Li3CuFe2O6 (space group C2/m, no. 12) / r²SCAN+U / volume per atom 9.0 Å³ per atom
double perovskite Ba2MgTeO6 / r²SCANh / volume per atom 13.4 Å³ per atom
Fe3O4 (space group I41/amd) / r²SCAN+U / volume per atom 10.9 Å³ per atom [experiment: Fe3O4 (Fd-3m): volume 10.58 Å³/atom (293 K, diffraction)]
Ba2Ir2CdIn3 (space group Cm, no. 8) / r2SCAN / volume per atom 26.1 Å³ per atom
KTaS3 (space group Cmc21) / r²SCAN+rVV10 / volume per atom 25.0 Å³ per atom
LiYCuZn (space group P4/nmm) / r2SCAN / volume per atom 17.9 Å³ per atom
CuAs2O6 (space group C2/m, no. 12) / r2SCAN / volume per atom 9.9 Å³ per atom
La2TlGe2 (space group P4/mbm) / PBE / volume per atom 27.4 Å³ per atom
Li13Cr5O18 (space group C2/c, no. 15) / r²SCAN+U / volume per atom 8.2 Å³ per atom
LiAlTe3 (space group Cc) / r²SCAN+rVV10 / volume per atom 32.5 Å³ per atom
ScCrVO7 (space group R3, no. 146) / r²SCAN+U / volume per atom 18.1 Å³ per atom
As2Se2S (space group Cc, no. 9) / HSE06+D3 / volume per atom 24.3 Å³ per atom